DFT results

When Hg$_{2}$SeTe (R3m) is calculated with DFT-PBEsol, the lowest q = 0 optical phonon frequency ν$_{opt}$ (minus sign if imaginary) is 19.61 cm-1.
We ran DFT-PBE on BaTiO3 (Amm2) and found that its lowest q = 0 optical phonon frequency ν$_{opt}$ (minus sign if imaginary) is -50.59 cm-1, its average ε$_{∞}$ is 5.561 and its polarization-averaged long-wavelength refractive index is 2.358. In the lab, it shows a refractive index of 2.395 (orthorhombic, at 589 nm, least principal value). In the lab, BaTiO3 (tetragonal perovskite, P4mm) shows an electronic permittivity of 5.3 (single crystal, ellipsometry).
We ran DFT-PBEsol on calcite-type ScBO3 (R-3c) (+3.6% shear strain between [0001] and [1-100]) (remark: doubtful: differences from other cells or methods may come from unequal k-meshes, smearings or other settings) and found that its lowest q = 0 optical phonon frequency ν$_{opt}$ (minus sign if imaginary) is 166.4 cm-1.
We ran DFT (r2SCAN) on δ-WN (P-6m2) and found that its lowest q = 0 optical phonon frequency ν$_{opt}$ (minus sign if imaginary) is 469.9 cm-1.